Computed values

vdW-DF3-opt2 run on Ge7S8Tl2 (P21/c, no. 14) finished: formation energy per atom = -0.33 eV atom⁻¹
PBEsol run on AlCuLu2 (P4/mmm, no. 123) finished: average volume per atom = 19.9 Å3/atom
r2SCAN run on Mg4NiO5 (Fdd2, no. 43) finished: calculated band gap = 2.28 eV
r2SCAN run on As5Cs2Cu4Rh2 (I4/mmm, no. 139) finished: volumetric mass density = 6.40 g/cm^3, energy relative to competing phases = 54 meV atom⁻¹, cohesive energy per atom = 3.62 eV atom⁻¹, Fermi-level density of states = 0.41 per eV per atom
r2SCAN run on HfO4Si (P21/c, no. 14) finished: average volume per atom = 10.3 Å3/atom [expt.: HfO4Si (I41/amd): volume 10.73 Å³/atom (diffraction)]
r2SCAN run on ThFe4P2 (P42/mnm) finished: largest local moment = 2.64 Bohr magnetons, magnetisation μ_0M = 1.12 T, abs((N_↑ − N_↓)/(N_↑ + N_↓)) at E_F = 59 %, energy gain of the FM state over the most stable alternative spin configuration = 56 meV per magnetic atom
PBEsol run on Ir3ScTi2(310) (C2/m, no. 12) finished: work function = 4.19 eV
r2SCAN run on Rb3S12Sc8(01-11) (P-3m1, no. 164) finished: surface energy γ = 0.47 J/m^2
r2SCAN run on Zn8Ga4TaSb3N16 (P1), (1-11) surface (remark: may be polar) finished: surface energy γ = 1.39 J/m^2
HSE06 run on CaCs7F23Te5 (P-1, no. 2) finished: calculated band gap = 2.50 eV
an optimally tuned hybrid (PBE-based, with a spin-orbit correction) run on Mg10N24OTeW6Zn10 (P3, no. 143) finished: calculated E_g,dir − E_g,fund (OT hybrid functional) = 0.14 eV
r2SCAN run on AsSi3Ta2 (Pmma, no. 51) finished: rigidity modulus = 131 GPa, Young's modulus = 316 GPa
r2SCAN run on Al3Ru4Ta (Im-3m, no. 229) finished: formation energy per atom = -0.75 eV atom⁻¹
r2SCAN run on AuCu3Zn2 (C2/m, no. 12) finished: average volume per atom = 13.2 Å3/atom
HSE06 run on As2CaPbZn (R3m, no. 160) finished: calculated E_g (direct) = 0.96 eV
r2SCAN run on AlMnNb4Si2 (I4/mcm, no. 140) finished: average volume per atom = 15.7 Å3/atom
r2SCAN run on Na4Se5Zn3 (Pnma, no. 62), As_Se finished: room-temperature spectral width of the acceptor emission = 0.41 eV
r2SCAN run on As4Ca11Se5 (P-1, no. 2) finished: formation energy per atom = -1.74 eV atom⁻¹
r2SCAN+U run on IrMg3O16W4 (P2/c, no. 13) finished: largest local moment = 0.38 Bohr magnetons, magnetisation μ_0M = 0.04 T, energy gain of the FM state over the most stable alternative spin configuration = 22.6 meV per magnetic atom
r2SCAN run on NZr2 (P4/mmm, no. 123) finished: bulk modulus = 179 GPa
HSE06 run on Ba4O4Rb (I4/m, no. 87) finished: calculated band gap = 0.00 eV
r2SCAN+rVV10 run on CsO3Ta (Fd-3m, no. 227) finished: volumetric mass density = 7.59 g/cm^3, energy relative to competing phases = 49 meV atom⁻¹, cohesive energy per atom = 6.38 eV atom⁻¹
r2SCAN run on IrMgRuV(110) (F-43m, no. 216) finished: surface energy γ = 2.48 J/m^2
r2SCAN run on C3Te2Zr4 (P63/mmc, no. 194) finished: average volume per atom = 18.5 Å3/atom